{"compound": "MnVC2", "space_group": "P-6m2, No. 187", "system": "under uniaxial strain of -1% in the [0001] direction", "method": "DFT (PBEsol)", "mean transverse strain [%]": 0.276}
{"compound": "WSe2", "system": "free-standing 2D crystal", "method": "DFT (PBEsol)", "electron affinity [eV]": 3.47}
{"compound": "SnMoS4", "space_group": "Imma, No. 74", "system": "at a pressure of 0.5 GPa", "method": "SevenNet-0 (machine-learned potential)", "volume [Å³ per atom]": 22.3}
{"compound": "ZrSnGe2O8", "space_group": "Cmmm, No. 65", "method": "DFT (PBEsol)", "transverse speed of sound in a polycrystal [km/s]": 4.151, "elastic Debye temperature [K]": 620.3}
{"compound": "ordered Ge2.5Si0.5N4", "space_group": "I-4, No. 82", "method": "PET-OMat-S (machine-learned potential)", "volume [Å³ per atom]": 11.3}
{"compound": "CuO", "space_group": "P63mc", "method": "LDA (VWN)", "remark": "doubtful: it includes the strain energy of another functional's geometry", "energy relative to the I4/mmm structure [meV/atom]": 31.95}
{"compound": "NbAs", "space_group": "I41md", "method": "r2SCAN meta-GGA", "shear modulus (Hill average) [GPa]": 94.70, "Young's modulus (Hill average) [GPa]": 240.0, "elastic constant C11 [GPa]": 289.7, "elastic constant C12 [GPa]": 142.9, "elastic constant C13 [GPa]": 115.5, "elastic constant C33 [GPa]": 235.7}
{"compound": "InGaMgO4", "space_group": "R3m, No. 160", "method": "SevenNet-0 (machine-learned potential)", "volume [Å³ per atom]": 12.0}
{"compound": "Mn2GaAl2Ge", "space_group": "P4mm, No. 99", "system": "+0.8% isotropic strain within the (001) plane", "method": "DFT (PBE)", "volume [Å³ per atom]": 15.3}
{"compound": "NbMoO5", "space_group": "Amm2", "system": "+1.2% biaxial strain in the (001) plane", "method": "DFT (PBEsol)", "volume [Å³ per atom]": 13.5}
{"compound": "InSn4", "space_group": "Ccce", "method": "PET-MAD-S 1.6 (machine-learned potential)", "volume [Å³ per atom]": 28.6}
{"compound": "Y2SiGeO7", "space_group": "Cm, No. 8", "system": "under uniaxial strain of -3% in the [010] direction", "method": "GLLB-SC", "remark": "doubtful", "hole mass (harmonic mean over directions) [m_e]": 3.236}
{"compound": "MgCd2Zn3O6", "space_group": "Cm, No. 8", "system": "at a pressure of 10 GPa", "method": "DFT (PBEsol)", "computed band gap [eV]": 0.51}
{"compound": "ZrHfSi2", "space_group": "Pmmm", "method": "DFT (PBE)", "volume [Å³ per atom]": 18.0}
{"compound": "Ba3CdSn4O12", "space_group": "Pmm2, No. 25", "method": "HSE06@PBE", "computed smallest direct gap [eV]": 2.596}
{"compound": "In4Ga3AlN8", "space_group": "Pm", "method": "PET-OMAD-S (machine-learned potential)", "formation energy [eV per atom]": -0.38}
{"compound": "NbWMoS6", "space_group": "Cm, No. 8", "system": "+1% isotropic strain within the (100) plane", "method": "PBE+D3(BJ)", "volume [Å³ per atom]": 17.7}
{"compound": "MgZn5O6", "space_group": "P31m", "system": "-1% biaxial strain in the (10-10) plane", "method": "PET-OMAD-S (machine-learned potential)", "volume [Å³ per atom]": 11.7}
{"compound": "GeZn2PSb", "space_group": "P4mm, No. 99", "method": "DFT (PBE)", "volume [Å³ per atom]": 22.5}
{"compound": "Y4IrCuZn2", "space_group": "R-3m, No. 166", "method": "DFT (PBEsol)", "formation energy [eV per atom]": -0.45}
{"compound": "ordered Na0.75Li0.25Cl", "space_group": "P-43m, No. 215", "method": "DFT (PBE)", "Poisson's ratio (Hill average)": 0.397, "longitudinal speed of sound in a polycrystal [km/s]": 3.840, "transverse speed of sound in a polycrystal [km/s]": 1.590, "elastic Debye temperature [K]": 176.8}
{"compound": "Sn", "space_group": "Pm-3m", "method": "DFT (PBE)", "density of states within about 0.4 eV of the Fermi level [states/eV per atom]": 0.578, "highest zone-centre vibration of the computed cell [cm⁻¹]": 109.5}
{"compound": "HfSeTe", "space_group": "P3m1, No. 156", "system": "at a pressure of 2 GPa", "method": "PBE+D3(BJ)", "density of states at the Fermi level [states/eV per atom]": 0.274, "mean Fermi velocity [10⁵ m/s]": 4.357}
{"compound": "TaNbW2S8", "space_group": "Pmm2, No. 25", "system": "+3% isotropic strain within the (010) plane", "method": "GFN1-xTB (tight binding)", "volume [Å³ per atom]": 17.5}
{"compound": "spinel GeFe2O4", "system": "collinear AFM, moments changing sign from one (001) plane to the next", "method": "r2SCAN+rVV10", "largest spin moment on one atom [μB]": 3.607, "lab value": "GeFe2O4 (Fd-3m): ordered moment 3 μB (for Fe, give or take 0.1, in a non-coplanar order with six propagation vectors, by neutron diffraction, on a single crystal)"}
{"compound": "WTaSi2", "space_group": "P-6m2", "method": "r2SCAN meta-GGA", "lowest optical phonon at the zone centre (negative if imaginary) [cm⁻¹]": 134.3}
{"compound": "Li3FeN2", "space_group": "Ibam", "system": "+2.4% uniaxial strain along [010], other dimensions held", "method": "DFT (PBEsol)", "net magnetic moment [μB per atom]": 0.14}
{"compound": "Cu2InScO4", "space_group": "P2/m", "method": "revTPSS", "remark": "doubtful: it includes the strain energy of another functional's geometry", "formation energy [eV per atom]": -1.66}
{"compound": "LiMnO2", "space_group": "P-1", "system": "-4.5% biaxial strain in the (001) plane", "method": "DFT (PBE)", "mean electron effective mass [electron masses]": 1.89}
{"compound": "Ge3Sn", "space_group": "P-3m1", "method": "PET-MAD-S 1.6 (machine-learned potential)", "formation energy [eV per atom]": 0.05}
{"compound": "InGa2AlO6", "space_group": "Cm", "system": "-3% uniaxial strain along [100]", "method": "DFT (PBE)", "energy relative to the unstrained cell [meV/atom]": 4.497, "uniaxial stress, positive in tension [GPa]": -3.904}
{"compound": "TaW6", "space_group": "I4/mmm, No. 139", "system": "-0.75% isotropic strain within the (001) plane", "method": "PET-MAD-S 1.6 (machine-learned potential)", "energy relative to the unstrained cell [meV/atom]": 2.326, "mean in-plane stress, positive in tension [GPa]": -3.108}